First-principles data

Calculations on hexagonal close-packed zinc (external pressure of 5 GPa) with BLYP yield an atomic volume of 15.4 Å^3/atom. Experimentally, Zn (P63/mmc) at ambient pressure has a volume of 15.21 Å³/atom (diffraction).